Simulation summary

Calculations on Ni5Fe (space group Cmmm, no. 65) with hybrid DFT (HSE06) (remark: doubtful: it includes the strain energy of another functional's geometry) yield a ΔEf of -0.2 eV atom⁻¹.

With hybrid DFT (HSE06), we obtain for SnPbMgS3(11-20) surface (space group P3m1, no. 156) (5.9 Å thick film) a computed band gap Eg of 0.7 eV.

With r²SCAN+D3(BJ)-ATM, we obtain for ordered In0.8Al0.2P0.2As0.8(1 0 0) surface (space group I-4m2, no. 119) (8.4 Å thick film) a surface formation energy of 0.7 J/m^2.

Calculations on AlPrH6 (space group R-3m, no. 166) with DFT (PBEsol) yield a lattice parameter along the a axis of 6.284 Å, a c lattice constant of 6.089 Å, a crystal density of 4.162 g/cm³, an average nearest-neighbour interatomic distance of 1.806 Å and a shortest interatomic contact of 1.733 Å. When it is measured, a = 6.411, c = 6.212 Å (powder, diffraction refinement).